First-principles data

ordered Sr0.5Ca0.5PdAl3 (space group Amm2) | r2SCAN meta-GGA | density of states N(E) averaged over approximately E_F ± 0.2 eV 0.385 states/eV per atom
Al3Ir (space group P6_3/mmc) | r2SCAN meta-GGA | density of states N(E) averaged over approximately E_F ± 0.2 eV 0.207 states/eV per atom
Au2PbBaAs2 (space group P-3m1), +1.6% biaxial strain in the (11-20) plane, other dimensions held | DFT (PBEsol) | density of states N(E) averaged over approximately E_F ± 0.2 eV 0.168 states/eV per atom | ΔE vs. the undeformed cell 5.180 meV atom⁻¹ | average of the two in-plane principal stresses (tension taken as positive) 2.144 GPa
iron monoaluminide (FeAl) (space group Pm-3m), +1.5% shear strain between [001] and [110] | r2SCAN meta-GGA | density of states N(E) averaged over approximately E_F ± 0.2 eV 1.035 states/eV per atom | average Fermi velocity 3.055 10⁵ m/s | near-E_F spin polarization -82.46 % | largest on-site spin moment 0.894 μB | ΔE vs. the undeformed cell 0.939 meV atom⁻¹ | tangential stress 1.421 GPa; vs experiment: unstrained FeAl (Pm-3m): ordered moment = 0 μB (for Fe)
uranium trisilicide (USi3) (space group Pm-3m) | r2SCAN meta-GGA | density of states N(E) averaged over approximately E_F ± 0.2 eV 0.677 states/eV per atom | average Fermi velocity 4.655 10⁵ m/s | Voigt–Reuss–Hill shear modulus 103.6 GPa | polycrystalline Young's modulus (Hill) 248.2 GPa | second-order elastic constant C11 248.8 GPa | second-order elastic constant C12 81.31 GPa
NbSi3C2Ge2 (space group P-4m2) | DFT (PBEsol) (remark: doubtful) | density of states N(E) averaged over approximately E_F ± 0.2 eV 0.321 states/eV per atom
AlHgZr2 (space group P4/mmm) | DFT (PBEsol) | density of states N(E) averaged over approximately E_F ± 0.2 eV 0.723 states/eV per atom | average Fermi velocity 4.000 10⁵ m/s | Voigt–Reuss–Hill shear modulus 47.63 GPa | polycrystalline Young's modulus (Hill) 125.3 GPa | second-order elastic constant C11 149.1 GPa | second-order elastic constant C12 93.10 GPa
SnZnMg (space group P6_3/mmc), on the lattice of MgZnGe | DFT-LDA (remark: doubtful: it relaxed to a cell whose proportions differ from the given one's by over 8%) | density of states N(E) averaged over approximately E_F ± 0.2 eV 0.250 states/eV per atom
Al2Cu2PtCoZr2 (space group P-4m2) | HISS | density of states N(E) averaged over approximately E_F ± 0.2 eV 0.429 states/eV per atom
Rh2Ir2ZrLa3 (space group P4mm) | optPBE-vdW | density of states N(E) averaged over approximately E_F ± 0.2 eV 0.602 states/eV per atom
IrAg2Br6 (space group Fm-3m), on the lattice of K2IrBr6 | rMGGAC | density of states N(E) averaged over approximately E_F ± 0.2 eV 0.901 states/eV per atom
Zr6SiAs2 (space group P-62m), on the lattice of Zr6SiSb2 | r²SCAN+D3(BJ)+SOC | density of states N(E) averaged over approximately E_F ± 0.2 eV 0.363 states/eV per atom
Cu3Nb2 (space group I4/mmm) | v2-sregTM | density of states N(E) averaged over approximately E_F ± 0.2 eV 0.652 states/eV per atom
NiCu4Pt2Rh (space group I4/mmm), -1% biaxial strain in the (001) plane | MN15-L | density of states N(E) averaged over approximately E_F ± 0.2 eV 1.161 states/eV per atom
Co3MoSiGe3 (space group P1), at 5 GPa | BEEF-vdW | density of states N(E) averaged over approximately E_F ± 0.2 eV 0.844 states/eV per atom
Ga2AlCo2 (space group P-3m1) | r²SCAN+rVV10 | density of states N(E) averaged over approximately E_F ± 0.2 eV 0.764 states/eV per atom